According to DFT (PBEsol), hexagonal ScPt<sub>2</sub>Al [P6<sub>3</sub>/mmc, No. 194] has a net magnetic moment μ of 0.00 μB/atom.
According to r2SCAN meta-GGA, cubic NpGa<sub>2</sub> [P4<sub>3</sub>32, No. 212] has an E<sub>form</sub> of -0.35 eV per atom.
According to r2SCAN+rVV10, RbAu2Br7 [P1] has a D<sub>calc</sub> of 5.53 g cm⁻³ and a cohesive energy of the solid of 2.43 eV per atom.
At the r2SCAN+rVV10 level, trigonal CsPb<sub>2</sub>ScO<sub>6</sub> [P-31m, No. 162] shows a net magnetic moment μ of 0.00 μB/atom.
At the r2SCAN+rVV10 level, hexagonal CoRuP [P-62m, No. 189] shows a D<sub>calc</sub> of 9.16 g cm⁻³, an energy above the lowest-energy combination of other phases of 38 meV/atom, a cohesive energy of the solid of 5.55 eV per atom and a Fermi-level density of states of 0.59 per eV per atom.
At the r2SCAN meta-GGA level, rhombohedral GdCoAl [R-3m, No. 166] shows an atomic volume of 18.1 Å³ per atom.
According to HSE06 hybrid DFT, CaMoN2 [P63/mmc] has a calculated bandgap energy of 0.47 eV.
According to r2SCAN+rVV10, cubic NbIrSi [F-43m, No. 216] has an E<sub>form</sub> of -0.81 eV per atom.
According to r2SCAN meta-GGA, LiO4RhSi [Imma] has an E<sub>form</sub> of -2.10 eV per atom.
At the r2SCAN meta-GGA level, orthorhombic Fe<sub>3</sub>CoB<sub>4</sub> [Pmm2, No. 25] shows a max. atomic moment of 2.02 μB, a magnetic polarization J of 0.47 T, a Fermi-level spin polarization magnitude of 22 % and an energy change from FM to the most stable non-FM ordering of -7 meV per magnetic atom.
According to r2SCAN meta-GGA, Cs2NaMn3Sn3 [P6/mmm] has a net magnetic moment μ of 0.00 μB/atom.
According to G0W0@r2SCAN, rhombohedral double perovskite La<sub>2</sub>NiMnO<sub>6</sub> (start: r²SCAN) has a r2SCAN+G0W0 band gap of 2.72 eV, a smallest same-spin direct gap from G0W0 on top of r²SCAN of 3.22 eV, a splitting between majority- and minority-spin conduction band minima in r²SCAN-based G0W0 of 0.45 eV and a valence band edge spin splitting (G0W0 on r2SCAN) of 0.05 eV. In experiments on La2NiMnO6 (P21/c), the band gap is 1.4 eV.
At the DFT (PBE) level, Tb2PdSi3 [Fmmm] (remark: 4f levels left out) shows a calculated bandgap energy of 0.00 eV.
At the DFT (PBE) level, rhombohedral NaGdO<sub>2</sub> [R-3m, No. 166] shows an atomic volume of 14.7 Å³ per atom. Measurements on NaGdO2 (I41/amd) find a volume of 14.28 Å³/atom (diffraction).
According to DFT (PBE), Lu2AlSi2 [Immm] has a D<sub>calc</sub> of 7.52 g cm⁻³, an energy above the lowest-energy combination of other phases of -17 meV/atom, a cohesive energy of the solid of 4.86 eV per atom and a Fermi-level density of states of 0.48 per eV per atom.
According to r2SCAN meta-GGA, FeNi2Al3 [P-3m1] has a net magnetic moment μ of 0.00 μB/atom.
At the r2SCAN meta-GGA level, hexagonal Li<sub>2</sub>ZnGe [P6<sub>3</sub>/mmc, No. 194] shows a G-modulus of 42.1 GPa and a Young's modulus of 97 GPa.
According to DFT (PBE), tetragonal Rb<sub>3</sub>Eu<sub>2</sub>H<sub>7</sub> [I4/mmm, No. 139] has an E<sub>form</sub> of -0.29 eV per atom.
At the r2SCAN meta-GGA level, the (110) surface of ZrPd [Cmcm] shows a surface energy of 1.82 J/m^2.
According to DFT (PBE), Cs2CaVI6 [Fm-3m] has a calculated lowest direct bandgap of 1.01 eV.
According to HSE06 hybrid DFT, orthorhombic Li<sub>2</sub>SiAs<sub>2</sub> [P2<sub>1</sub>2<sub>1</sub>2<sub>1</sub>, No. 19] has a calculated bandgap energy of 2.00 eV.
At the r2SCAN+rVV10 level, RuI2F4 [P-1] shows a max. atomic moment of 1.12 μB, a magnetic polarization J of 0.00 T and an energy change from FM to the most stable non-FM ordering of -9 meV per magnetic atom.
At the PBE against the same structure level, monoclinic Cs<sub>2</sub>CrO<sub>4</sub> [C2/m, No. 12] (compare: structure) shows a GGA-PBE energy difference, this structure minus the lower one in the trial report of 22 meV/atom.
According to r2SCAN+rVV10, Y4P3 [R-3m] has an atomic volume of 24.9 Å³ per atom.
At the the RPA on formation and cohesion (on PBEsol's orbitals) level, YAuGe [P63mc] shows a formation energy from exact exchange plus RPA correlation (EXX+RPA) of -0.89 eV per atom and an E<sub>coh</sub> (RPA) of 4.53 eV per atom.
According to a study of an altermagnet's splitting in HSE06 (with r2SCAN+U's k-mesh correction), orthorhombic CoCrO(PO<sub>4</sub>) [Pnma, No. 62] (remark: from a coarse k-mesh) has an average altermagnetic spin splitting (HSE06) of 0.018 eV.
According to DD-r2SCANH, monoclinic Na<sub>2</sub>Si<sub>3</sub>O<sub>7</sub>·H<sub>2</sub>O [P2<sub>1</sub>/c, No. 14] has a lowest direct band-to-band transition energy minus band gap in DD-r2SCANH of 0.03 eV.
According to PBE+U, orthorhombic NaFe<sub>2</sub>OF<sub>5</sub> [Imm2, No. 44] has a D<sub>calc</sub> of 3.42 g cm⁻³.
At the r2SCAN meta-GGA level, orthorhombic TiCu<sub>4</sub>Be [Cmc2<sub>1</sub>, No. 36] shows a net magnetic moment μ of 0.00 μB/atom.
According to r2SCAN meta-GGA, monoclinic FeGaO<sub>3</sub> [Pc, No. 7] has a max. atomic moment of 3.79 μB, a magnetic polarization J of 0.00 T and an energy change from FM to the most stable non-FM ordering of -136 meV per magnetic atom. In experiments on FeGaO3 (Pc2_1n, Pna21), the ordered moment is 3.9 μB (for Fe, Fe1 site). In experiments on FeGaO3 (orthorhombic Pc2_1n, Pna21), the saturation moment per atom is 0.09 μB (ceramic, 5 K, vibrating sample magnetometry).
At the r2SCAN meta-GGA level, FeAl2O4 [Fd-3m] shows a calculated lowest direct bandgap of 0.78 eV.
At the G0W0@r2SCAN (with r2SCAN's spin-orbit coupling added) level, elpasolite Rb2KScF6 [Fm-3m] shows a calculated direct QP gap (G₀W₀+SOC) of 10.96 eV and a calculated offset of the smallest direct gap above the band gap in G0W0 with SOC of 0.00 eV.